Compound; Space group; Case; Method; Cell volume per atom [Å³ per atom]; lab value
LaRh2ZnIn2; Cccm; -; r2SCAN; 20.3; -
chalcopyrite CuInS2; I-42d; +3% biaxial strain in the (001) plane; r²SCAN+D3(BJ)-ATM; 21.3; unstrained CuInS2 (I-42d): volume = 21.20 Å³/atom (diffraction)
barium lead strontium oxide (BaPb2SrO4); P4/mmm; -; r2SCAN; 18.5; -
potassium hexafluorotantalate(V); P42/mcm; -; PBEsol; 17.1; -
PdInSn intermetallic; F-43m; -; PET-OMAD-S (machine-learned potential); 21.7; -
Ge1 S4 Sc2; R3m; -; optB88-vdW; 21.9; -
Al1 As3 Ga4 N2; R3m; -; r2SCAN; 17.7; -
InCl2Br; Cm; -; vdW-DF-cx; 28.5; -
beta-CoGa; -; P = 3 GPa; SG4; 11.3; CoGa (Pm-3m) at ambient pressure: volume = 11.92 Å³/atom (diffraction)
In1 Sb1 Se4; C2/m; -; optB88-vdW; 26.3; -
aluminum orthoniobate; P21/c; -; PBEsol; 10.3; -
Cu2 In2 Ni2 Ti1 Zr1; P-4m2; -; MACE-MPA-0 (machine-learned potential); 15.5; -
Se1 Te2; Pnnm; -; rev-vdW-DF2; 32.7; -
Cs3 Sb1 Te3; R3m; -; HSE06; 49.3; -
Li3BN2; P42/mnm; at 15 GPa; HSE06; 7.9; Li3BN2 (P42/mnm) at ambient pressure: volume = 9.45 Å³/atom (diffraction)
ordered K0.2Na0.8Br; R-3m; -; LDA; 26.1; -
anatase titanium(IV) oxide; -; uniaxial strain ∥ [001]: +1.6%; GFN1-xTB (tight binding); 10.3; unstrained TiO2 (I41/amd): volume = 11.36 Å³/atom (diffraction)
hexagonal-diamond Ge; P63/mmc; +2.4% biaxial strain in the (11-20) plane; rSCAN; 23.9; unstrained Ge (Fd-3m): volume = 22.63 Å³/atom (diffraction)
Bi2 O1 S2; P4/nmm; +1.5% biaxial strain parallel to (110); r²SCAN+D3(BJ); 22.2; -
LaAsO3; R3m; -; LDA; 18.9; -
ordered Sn0.125Ge0.75Si0.125; I-4; +3% biaxial strain parallel to (001); LDA; 23.9; -
InGa3P2Sb2; P-4m2; -; LDA; 25.2; -
Lu4 N1 O3; Pm-3m; -; HSE06; 13.0; -
Sc2PSe; P4/mmm; -; PBEsol; 18.8; -
B1 Ba1 F1 O3 Zn1; P-6; -; PET-MAD-S 1.6 (machine-learned potential); 13.6; volume = 13.59 Å³/atom (diffraction)
rubidium magnesium copper selenide (RbMgCuSe2); Cmme; -; r2SCAN; 27.2; -
silver nickel phosphide (AgNiP); P4/nmm; -; HSE06; 14.3; -
η-Ti3N2; R-3m; at 5 GPa; MACE-MPA-0 (machine-learned potential); 11.0; -
As2 Ba1 Ga2 O7; R32; -; HSE06; 17.4; -
TiTaMnNi intermetallic; F-43m; -; r2SCAN; 13.7; -
magnesium zirconium indium carbide (MgZr4InC2); P-6m2; -; AM05; 18.3; -
CrRu2 intermetallic; I4/mmm; -; r2SCAN; 12.9; -